Computed values

Task: estimate the HSE06@PBE result for a 2D slab of ordered Sn$_{0.5}$Ge$_{0.5}$S (Pmc2$_{1}$) (4-layer).
Answer: calculated electronic band gap 1.0 eV

Q: What does GGA-PBEsol give for the (1 0 0) facet of ordered Sn$_{0.5}$Si$_{0.5}$O$_{2}$ (Pmn2$_{1}$) (thickness t = 5.9 Å)?
A: The calculated electronic band gap is 1.4 eV.

Task: estimate the GGA-PBE result for the (1 0 1) facet of Zr$_{2}$Zn (I4/mmm) (thickness t = 15.8 Å).
Answer: calculated electronic band gap 0.0 eV

Task: estimate the HSE06@PBE result for the (0 1 0) facet of ordered GeSe$_{0.5}$Te$_{0.5}$ (Cm) (thickness t = 8.1 Å).
Answer: calculated electronic band gap 1.2 eV

Q: What does PBE+D3(BJ) give for the (10$\bar{1}$0) facet of lithium thiogallate (P$\bar{3}$m1) (thickness t = 12.2 Å)?
A: The calculated electronic band gap is 1.5 eV.
When LiGaS2 (Pna21) is measured, the optical gap is 4.02 eV (at 80 K, from a Tauc plot of absorption, on a single crystal).

Q: What does GGA-PBEsol give for a film with its surfaces parallel to the (0001) planes of Sn$_{2}$Cr (~7 Å thick, outermost Cr replaced by W)?
A: The calculated electronic band gap is 0.0 eV.

Task: estimate the HSE06@PBE result for the (11$\bar{2}$0) facet of Zn$_{2}$MgTe$_{3}$ (P3m1) (thickness t = 4.4 Å).
Answer: calculated electronic band gap 3.3 eV

Task: estimate the r2SCAN+D3(BJ)-ATM result for CdZnO2 (P3m1).
Answer: calculated electronic band gap 0.4 eV